Calculations on K2NiF4-type ZnK2F4 with HSE06@PBE yield a calculated band gap of 6.86 eV.

Calculations on trigonal ordered Ga0.5Al0.5N (P3m1) (+2% biaxial strain in the (11-20) plane) with HSE06@PBE yield a calculated band gap of 3.78 eV.

Calculations on orthorhombic indium iodide InI (Cmcm) (at 4 GPa) with PBE0 yield a calculated band gap of 1.25 eV.

With PBE+D3(BJ), we obtain for the cadmium telluride CdTe (+1% biaxial strain in the (001) plane) a calculated band gap of 0.76 eV. In experiments on unstrained CdTe (zincblende, F-43m), the band gap is 1.43 eV (298 K).

Calculations on zinc blende Si0.5Ge0.5 (-1% biaxial strain in the (001) plane) with GW (G₀W₀@PBEsol) yield a calculated band gap of 0.88 eV. Measurements on Si0.5Ge0.5 (alloy, amorphous) find an optical gap of 1.45 eV (film, hydrogenated a-Si,Ge:H, about 50 at.% Ge, glow discharge, Tauc plot).

With B3LYP, we obtain for cubic BaF2 (Fm-3m) (+1.2% uniaxial strain along [001]) a calculated band gap of 9.05 eV. As measured, unstrained BaF2 (fluorite, Fm-3m) has a band gap of 10.59 eV (low temperature).

Calculations on hexagonal indium palladium antimonide InPd2Sb (P-6m2) (on the lattice of InCu2Sb) with DFT-PBEsol yield a calculated band gap of 0.00 eV.

With revPBE+D3(BJ), we obtain for zinc blende BN a calculated band gap of 4.64 eV. In the lab, BN (F-43m) shows a band gap of 6.4 eV (zincblende, 300 K).

Calculations on Mg2Si (Fm-3m) with GW (G₀W₀@PBE) yield a calculated band gap of 0.59 eV. Experiment gives Mg2Si (Fm-3m) a band gap of 0.77 eV (cubic).

With DFT-PBE, we obtain for marcasite FeS2 (Pnnm) a calculated band gap of 0.86 eV.

With HSE06@PBE, we obtain for rhombohedral ZnSiN2 (R3m) (+4.5% biaxial strain in the (11-20) plane) a calculated band gap of 1.62 eV.

Calculations on trigonal ordered Na0.5Li2.5Sb (P3m1) with GW (G₀W₀@PBE) yield a calculated band gap of 1.21 eV.

Calculations on cubic calcium lead sulfide CaPb3S4 (Pm-3m) with HSE06@PBE yield a calculated band gap of 0.56 eV.

With DFT-r2SCAN, we obtain for cubic cesium silver bismuth bromide Cs2AgBiBr6 (Fm-3m) a calculated band gap of 1.65 eV. When it is measured, the band gap is 2.19 eV (double perovskite, earlier high-pressure experiment).

With DFT-r2SCAN, we obtain for δ-TiH2 a calculated band gap of 0.00 eV. Experiment gives TiH2 (Fm-3m) a band gap of 0 eV (metallic, no gap).

With GW (G₀W₀@PBE), we obtain for the sodium chloride NaCl a calculated band gap of 8.09 eV. Measurements on NaCl (Fm-3m) find a band gap of 9.0 eV.